Sn$_{3}$GeS$_{6}$Se$_{2}$ [P3m1] | rVV10 | formation energy per atom: -0.4 eV per atom
LaAl$_{3}$ [Pmmn] | DFT (PBEsol) | resistivity ρ at 300 K: 32 uOhm cm
Li$_{2}$TiO$_{3}$ [Cmmm] | r2SCAN meta-GGA | formation energy per atom: -2.8 eV per atom; vs experiment: Li2TiO3 (C2/c): formation enthalpy = -1671 kJ/mol (298.15 K, National Bureau of Standards selected value)
LaPtAl4Ge2 [R-3m] | r2SCAN meta-GGA (remark: without LO-TO splitting) | ω$_{max}$(Γ): 316 1/cm
NiB [Cmcm] | MVS | average DOS within approximately ±0.2 eV of the Fermi level: 0.282 states/eV per atom | mean magnitude of the group velocity on the Fermi surface: 4.614 10⁵ m/s
Ba$_{3}$Zr$_{2}$SnO$_{9}$ [P-3m1] | BLYP | directionally averaged hole effective mass (harmonic mean): 1.214 m₀
Ga$_{5}$P$_{4}$Bi [R3m] | MS0 | formation energy per atom: -0.3 eV per atom
Mg$_{5}$ZnO$_{6}$ [P-4m2], at 1.5 GPa | r2SCAN meta-GGA | κ$_{l}$,avg (300 K): 27.59 W/m-K | 300 K lattice thermal conductivity (LTC) transverse to the c axis: 26.56 W/m-K | lattice thermal conductivity κ$_{L}$ along c at 300 K: 29.66 W/m-K | average lattice thermal conductivity of the isotopically pure crystal at 300 K: 29.04 W/m-K
LaIr2B2N [I4/mmm], +1.6% uniaxial strain along [001], other dimensions held | HSE03 (remark: without LO-TO splitting) | ω$_{max}$(Γ): 1037 1/cm
Pb$_{2}$Ge$_{3}$C [Cm], at 6 GPa | r2SCAN meta-GGA | average DOS within approximately ±0.2 eV of the Fermi level: 0.094 states/eV per atom
Li5Pd [P-62m] | DFT (PBEsol) | formation energy per atom: -0.2 eV per atom
Hf3PtS7Te [R3m] | DFT (PBEsol) | Voigt–Reuss–Hill shear modulus: 26.54 GPa | VRH Young's modulus: 66.56 GPa | elastic stiffness coefficient c$_{11}$: 80.70 GPa | elastic stiffness coefficient c$_{12}$: 24.02 GPa | elastic stiffness coefficient c$_{13}$: 26.23 GPa